Simulation summary

DFT-HSE06 predicts that MoPt2 in Immm (at 12 GPa) has a mean atomic volume of 14.4 Å3/atom. When MoPt2 (Immm) at ambient pressure is measured, the volume is 14.77 Å³/atom (diffraction).
DFT-PBEsol predicts that indium(II) sulfide in Pnnm, orthorhombic (remark: doubtful: it relaxed to a cell whose proportions differ from the given one's by over 8%) has a mean atomic volume of 23.1 Å3/atom. In experiments on it, the volume is 23.29 Å³/atom (diffraction).
DFT-r2SCAN gives Ga4NAs3 in Cm, monoclinic (at 2.5 GPa) a D(E) averaged from about 0.2 eV below to about 0.2 eV above E_F of 0.027 states/eV per atom.
PBEsol0 predicts that ordered Cd0.5Hg0.5S0.75Se0.25 in Pm, monoclinic (-2.25% biaxial strain in the (010) plane, other dimensions held) has a computed minimum direct band gap of 1.576 eV.
DFT-r2SCAN gives ordered Zn0.25Hg0.75S in R3m, rhombohedral a computed bandgap of 0.19 eV.
PBEsol+D3(BJ) gives C14H14Cl2HgN2O in P-1, triclinic (remark: doubtful) a hole conductivity effective mass (directional harmonic mean) of 3.274 m₀.
DFT-HSE06 gives ScY3O6 in R-3, rhombohedral (+1.5% biaxial strain in the (10-10) plane) a computed minimum direct band gap of 6.053 eV, an elastic strain energy of 5.042 meV/atom and a half-trace of the in-plane stress tensor (compression negative) of 3.976 GPa.
DFT-HSE06 gives PbSnMn in Ima2, orthorhombic (remark: doubtful) a mean atomic volume of 24.3 Å3/atom.
DFT-PBEsol gives Ga2Mo in P6222, hexagonal (+1.5% biaxial strain in the (0001) plane) a computed bandgap of 0.00 eV.
PET-OMat-S (machine-learned potential) predicts that half-Heusler MgCuSb in F-43m (-1.5% biaxial strain in the (001) plane) has a mean atomic volume of 19.9 Å3/atom. As measured, unstrained MgCuSb (F-43m) has a volume of 19.55 Å³/atom (diffraction).
MS2 gives LuGaB2O6 in R-3 a m_e* of 0.55 m₀.
DFT-HSE06 predicts that scandium monotelluride in P63/mmc, hexagonal (+1.5% biaxial strain in the (10-10) plane, other dimensions held) has a D(E) averaged from about 0.2 eV below to about 0.2 eV above E_F of 0.454 states/eV per atom, an elastic strain energy of 5.532 meV/atom and a half-trace of the in-plane stress tensor (compression negative) of 2.280 GPa.
HISS gives lanthanum iron oxide in Imma, orthorhombic (remark: doubtful: it includes the strain energy of another functional's geometry) an E − E(P4/mbm) of -31.05 meV/atom.
DFT (LDA) gives β-niobium hemicarbide (-3% uniaxial strain along [11-20], other dimensions held) a D(E) averaged from about 0.2 eV below to about 0.2 eV above E_F of 0.452 states/eV per atom.
DFT-r2SCAN predicts that In2S in C2/m has a ΔE_f of -0.39 eV/atom.
DFT-PBEsol gives tantalum monophosphide in P-62m, hexagonal a ΔE_f of -0.38 eV/atom.
DFT-r2SCAN predicts that Al2Ge2O7 in C2/c, monoclinic has a hole conductivity effective mass (directional harmonic mean) of 4.696 m₀.
DFT-PBEsol predicts that Sn5Pb3Si2 in Imm2 (on the lattice of Sn5Ge3Si2) has a D(E) averaged from about 0.2 eV below to about 0.2 eV above E_F of 0.108 states/eV per atom.
DFT-PBEsol gives BaGe3O4 in P-62c, hexagonal (+1.6% biaxial strain in the (10-10) plane) a m_e* of 0.49 m₀.
DFT-HSE06 gives Lu2C2N4O in C2/c, monoclinic (-1% biaxial strain in the (001) plane) a mean atomic volume of 11.2 Å3/atom.
r²SCAN+SOC gives ZrAg3NaSe2S2 in Cmm2, orthorhombic a ΔE_f of -0.87 eV/atom.
PBEsol+DMFT predicts that Fe3Cr5Mn3Si5 in R3m, rhombohedral (+3% biaxial strain in the (0001) plane) has a largest lasting magnetic moment of any d shell in the paramagnetic regime of 2.837 μB and a maximum instantaneous local moment of a d shell of 3.162 μB.
DFT-HSE06 gives ordered Cd0.875Mg0.125S0.875Se0.125 in R3m, rhombohedral (remark: doubtful: it includes the strain energy of another functional's geometry) a ΔE_f of -0.83 eV/atom.
PET-OMAD-S (machine-learned potential) gives PdAgPt4Si2 in Cm, monoclinic a ΔE_f of -0.45 eV/atom.